First-principles data

compound & symmetry & case & method & remark & result & measured \\
\hline
NdS & Fm-3m & -1.2% uniaxial strain along [001] & CHGNet 0.3.0 (machine-learned potential) & - & energy relative to the unstrained cell 1.421 meV/atom; uniaxial stress, positive in tension -1.591 GPa & - \\
ordered Ga$_{1.5}$Al$_{0.5}$NP & P3m1 & - & PET-OMat-S (machine-learned potential) & - & elastic constant C44 45.09 GPa & - \\
NaDyPd6O8 & Pm-3 & - & SevenNet-l3i5 (machine-learned potential) & - & volume 12.4 Å³ per atom & - \\
NbW3Se8 & Imm2 & +2% biaxial strain in the (010) plane, other dimensions held & PBE+D3(BJ) & - & mean distance to the nearest neighbour 2.555 Å; shortest distance from Se to its first shell of neighbours 2.542 Å; longest distance from Se to its first shell of neighbours 2.601 Å & - \\
Cd$_3$SeTe$_2$ & Imm2 & - & DFT-PBE & - & calculated band gap 0.44 eV & - \\
Mg3ZnSn2O8 & R-3m & -0.8% uniaxial strain along [0001] & DFT-PBEsol & - & mean electron mass 0.24 electron masses & - \\
SnGe$_2$O$_6$ & C2/c & +1% (001) biaxial strain, out-of-plane dimension fixed & DFT-PBEsol & without LO-TO splitting & top optical phonon 937 cm⁻¹ & - \\
Ga2PSb & P3m1 & - & DFT-PBE & - & volume 25.3 Å³ per atom & - \\
LiAuO & Fddd & at 20 GPa & DFT-PBE & - & volume 11.0 Å³ per atom & - \\
GaCo$_4$Ge$_3$ & R3 & - & MACE-MPA-0 (machine-learned potential) & - & volume 12.4 Å³ per atom & - \\
alpha-Si$_3$N$_4$ & P31c & - & DFT (r2SCAN) & - & calculated band gap 5.24 eV & optical gap = 5.6 eV (powder, diffuse reflectance edge) \\
NiPtSi & F$\bar{4}$3m & pressure: 5 GPa & DFT (r2SCAN) & - & volume 14.0 Å³ per atom & - \\